Calculated properties

| Crystal | Symmetry | Case | Method | Calculated band gap [eV] | measured |
|---|---|---|---|---|---|
| Hf2NbMn3 | R-3m, #166 | - | PBEsol+DMFT | 0.00 | - |
| Pd3Sn7 | Im-3m, #229 | - | r²SCAN | 0.00 | - |
| Y8Ni | P-62m, #189 | - | HSE06 | 0.00 | - |
| TaNi3 | Pmmn, #59 | - | GGA-PBEsol | 0.00 | - |
| SnH3BrClF | Pnma, #62 | - | r2SCAN+rVV10 | 2.93 | - |
| Sr3Ga3Ge2TaO14 | P321, #150 | ε_biax = +2% in the (0001) plane | r2SCAN+D3(BJ) | 4.22 | - |
| Ti3NiS6 | R-3 | - | vdW-DF3-opt1 | 0.00 | Ni0.3333TiS2 (alloy): band gap = 0 eV (a metal, no gap) |
| Ga4BP5 | R3m, #160 | external pressure of 9 GPa | RS-DDH | 1.45 | - |
| CdPd5AlGa | I4mm | - | HSE06 | 0.00 | - |
| MoNi3 | P63/mmc, #194 | - | r²SCAN | 0.00 | - |
| monoclinic HfO2 | P21/c, #14 | ε_biax = -1.5% in the (001) plane | HSE06@PBE | 5.91 | unstrained HfO2 (P21/c): band gap = 5.9 eV |
| S | P3221, #154 | ε_biax = +4.5% in the (11-20) plane | GW (G0W0 from r2SCAN) | 3.56 | unstrained S (native sulfur, Fddd): band gap = 2.6 eV (approximate) |
| CuC2N3 | Cmcm | +3.6% shear strain between [001] and [100] | rev-vdW-DF2 | 2.13 | - |
| Ge4SiC | P3m1, #156 | external pressure of 5 GPa | HSE06 | 0.00 | - |
| ordered SnS0.25Se0.25Te0.5 | Cmmm, #65 | - | N12 | 0.00 | - |
| ordered In0.5Al0.5P0.5As0.5 | P3m1, #156 | uniaxial strain ∥ [1-100]: -3% | M11 | 5.32 | - |
| GeSe2 | C2/c, #15 | - | GGA-PBEsol | 0.19 | GeSe2 (amorphous): optical gap = 2.2 eV (optical absorption) |
| V2P | I4/mcm, #140 | - | PBEsol+DMFT | 0.00 | - |
| C7H12Cl6N6O6 | C2 | at 3 GPa | PBEsol+D3(BJ) | 3.77 | - |
| Na2ScCrSe4 | P2/m, #10 | 120° spin spiral | HSE06 | 1.70 | - |
| CsKAs3 | Fmmm, #69 | - | HSE06 | 0.79 | - |
| SnNbPt2Se8 | P2/m | - | r2SCAN+rVV10 | 0.00 | - |
| Y3Ir2AgIn3 | P-62m, #189 | external pressure of 8 GPa | HSE06 | 0.00 | - |
| NiPdAuZn3 | I4/mmm, #139 | ε_biax = +0.75% in the (110) plane | HSE06 | 0.00 | - |
| LiTiPtGa | F-43m, #216 | - | HSE06 | 1.79 | - |
| HfTaSnS6 | P3m1, #156 | - | MS2 | 0.00 | - |
| Cs2RbHg12As9 | Cmmm | - | GAM | 0.00 | - |
| rhombohedral InSe | - | - | HSE06+D3(BJ) | 1.16 | band gap = 1.26 eV (300 K, Photoluminescence) |
| Ru4Co3 | I4/mmm | - | GGA-PBEsol | 0.00 | - |
| Hf2ZrSiC4 | P3m1, #156 | P3m1 ordering, 30% unlike pairs | RS-DDH+SOC | 1.55 | - |
| Tb3ZrP4 | Cmmm, #65 | - | HSE06 | 0.00 | - |
| V5Se4 | I4/m, #87 | with the lattice vectors of Ta5Se4 | r²SCAN | 0.00 | - |